Formula  Symmetry  System  Theory  Remark  Result  experiment
Ba2YPaO6  Fm-3m  (111) surface  r²SCAN  perhaps lowered by a distortion  surface energy 1.33 J/m2  -
Zr4Ga3Ge  Imm2  -  r²SCAN  -  bulk modulus 126 GPa  -
ScSbO4  Cmmm  -  the study of doping limits (r2SCAN, against HSE06's band edges)  -  n-type Fermi-level pinning position below the conduction band edge -0.10 eV; p-type doping limit relative to the valence band maximum 1.77 eV; doping limit (lesser of n-type and p-type) -0.10 eV  -
ZrTi3N  Cm  -  r²SCAN  -  heat of formation -0.81 eV atom⁻¹  -
LiSrBi  Pnma  -  the study of doping limits (r2SCAN, against HSE06's band edges)  -  n-type Fermi-level pinning position below the conduction band edge -0.254 eV; p-type doping limit relative to the valence band maximum -0.93 eV  -
BaMg5Sb4  P-3m1  -  r2SCAN+rVV10  -  atomic volume 29.0 Å3/atom  -
NaSr3NbO6  R-3c  gap: HSE06  the Bethe-Salpeter equation (on r2SCAN's bands)  -  Bethe-Salpeter binding energy E_b of the first singlet exciton 1.262 eV; E(first bright exciton) − E(S_1) 189 meV; offset above S_1 of the lowest singlet exciton that is not optically dark 179 meV; first bright exciton's total oscillator strength 0.15 per nm³; f_osc (first bright exciton, optimal polarization) 0.2 per nm³; ΔE_ST 262.3 meV  -
Sr2Zn2As3  C2/m  -  r2SCAN+rVV10  -  bulk modulus 57 GPa  -
In3AlAs4  P-43m  Ag substituting for In (AgIn)  r2SCAN+rVV10, against HSE06's band edges  -  acceptor CTL w.r.t. VBM 0.21 eV; deepest defect transition level, from the nearer of the VBM and CBM 0.30 eV  -
rock-salt ScSe  Fm-3m  -  r²SCAN  -  rigidity modulus 45 GPa; elastic modulus 115 GPa  -
CuPt-ordered GaAlAs2  -  (01-18) surface  HSE06, as a correction to r2SCAN+rVV10  -  IP_HSE06 5.53 eV; depth of the HSE06 conduction band minimum below the vacuum level 3.76 eV  -
Dy2Cu3Ga  Cm  (31-2) surface  r²SCAN  -  surface energy 1.30 J/m2  -
Cu20CrO12(AsO4)7  P1  -  r2SCAN+U  the magnetic order is undecided  net spin moment 0.04 μB/atom  -
CaPtSi3  I4mm  -  r²SCAN  -  density 6.04 g/cm3; formation energy with respect to competing phases 12 meV/atom; cohesion energy 5.04 eV atom⁻¹; DOS(E_F) 0.27 per eV per atom  -
MgCuAs  Pnma  (101) surface  PBEsol  -  WF 3.15 eV  -
NbPdGe  Pnma  (111) surface  r2SCAN+rVV10  -  WF 4.43 eV  -
LiMnSiO4  Cmcm  -  r²SCAN  -  atomic volume 9.7 Å3/atom  -
RbBa7Ta16O48  P-31m  -  r2SCANh  -  density 6.93 g/cm3; formation energy with respect to competing phases 44 meV/atom  -
Li2PdSn  F-43m  (111) surface  r²SCAN  on the first side of (111), with the saddle 0.43 eV below the gas  ΔE‡_diss from H2S(g) (r²SCAN) 0.00 eV  -
Sc2Hf2N3  C2/m  -  r2SCAN+rVV10  -  net spin moment 0.00 μB/atom  -
Mg8Hg3CdSe12  P1  -  HSEsol  -  heat of formation -1.07 eV atom⁻¹  -
La31V  P4/mmm  -  r²SCAN  -  atomic volume 37.0 Å3/atom  -
ZnN2H4Te  P21  -  HSE06  -  theoretical band-gap energy 3.34 eV  -
SrSeO3  P21/m  -  HSE06  -  atomic volume 15.5 Å3/atom  volume = 15.29 Å³/atom (295 K, diffraction)
IrAl31Bi16Sb16  C2  -  HSE06  -  theoretical band-gap energy 0.44 eV  -
Y2ZrO5  Pnma  -  HSE06  -  theoretical band-gap energy 4.70 eV  -
Be2Ge2As3P  C2  -  r2SCAN+rVV10  -  heat of formation -0.27 eV atom⁻¹  -
Ca2MgCu2  C2/c  -  r²SCAN  -  net spin moment 0.00 μB/atom  -
NaPt3B  P6/mmm  -  r²SCAN  -  density 13.91 g/cm3; formation energy with respect to competing phases -70 meV/atom; cohesion energy 5.37 eV atom⁻¹; DOS(E_F) 0.27 per eV per atom  -
Ba8Rh7SbF40  P-1  -  r²SCAN  -  heat of formation -2.87 eV atom⁻¹  -
ThGe2  Cmmm  -  r2SCAN+rVV10  -  heat of formation -0.69 eV atom⁻¹  -
RbO3  P21  -  r²SCAN  -  atomic volume 17.6 Å3/atom  -